Computed values

Within revPBE, CaZn₂ [Imma] is found to have an elastic constant C33 of 61.2 GPa, an elastic constant C44 of 21.0 GPa and an elastic constant C66 of 15.3 GPa.
pyrite-type SiAs2 [Pa-3] was studied in vdW-DF2, where its energy of formation equals 0.26 eV/atom. In experiments on SiAs2 (Pbam), the formation enthalpy is -11.1 kJ/mol (298 K, direct synthesis drop calorimetry).
CsBi₄Te₆ [C2/m] was studied in LAK, where its energy of formation equals -0.36 eV/atom.
Ca3Ga3TaSi2O14 [P321] was studied in revTPSS, where its energy of formation equals -2.68 eV/atom.
Within r2SCAN+D4, D019 YAl₃ [P6₃/mmc] is found to have a lattice constant a of 6.259 Å and a lattice constant c of 4.578 Å. Experimentally, it has a = 6.276, c = 4.582 Å (Ni3Sn type, single crystal, X-ray diffraction).
Within r2SCAN+D3, SmNbO₄ [C2/c] is found to have a volume of 12.8 Å³/atom.
Within BLYP, Mn₃O₄ [I4₁/amd] is found to have a spin moment of Mn of 3.77 μB. Experiment gives it an ordered moment of 3.17 μB (hausmannite, for Mn, 29 K, octahedral B' site).
Within BLYP, CsNO₃ [P3₁] is found to have a lattice constant a of 11.413 Å and a lattice constant c of 8.066 Å. In the lab, CsNO3 (P31) shows a = 10.95, c = 7.8 Å (diffraction).
Within optB86b-vdW, L21 Ni₂MnGa is found to have a spin moment of Ni of 0.37 μB and a spin moment of Mn of 3.27 μB. As measured, it has an ordered moment of 0.24 μB (L2_1, for Ni, extrapolated to 0 K, polarised neutron scattering) and an ordered moment of 3.84 μB (L2_1 austenite, for Mn, neutron diffraction).
Within r2SCAN0, Reuss's bound, as under hydrostatic pressure, Tl₂SeO₄ [Pnma] (remark: it relaxed far from the starting structure) is found to have a bulk modulus of 20 GPa.
Within r2SCAN+D3, Ru2Si3 [Pbcn] is found to have an energy of formation of -0.66 eV/atom.
Within OFR2, bcc V is found to have an elastic constant C33 of 279 GPa, an elastic constant C44 of 19.5 GPa and an elastic constant C66 of 19.5 GPa. When it is measured, the C44 is 42 GPa (single crystal).
half-Heusler LiZnN was studied in PBE+D3, where its energy of formation equals -0.37 eV/atom. In experiments on it, the formation enthalpy is -137 kJ/mol, or -0.475 eV/atom (powder, high-temperature oxide melt drop solution calorimetry).
Within B3LYP, YCd₄O(BO₃)₃ [Cm] is found to have a computed band gap of 3.93 eV.
CaWO₄ [I4₁/a] was studied in HSE06, where its static permittivity equals 10.4. In experiments on CaWO4 (I41/a), the static permittivity is 10 (ceramic, microwave frequency).
Within HSE06, chalcopyrite MgSiP₂ is found to have a computed least direct gap of 1.99 eV. Experimentally, it has a band gap of 2.34 eV (chalcopyrite, UV-vis-NIR transmittance).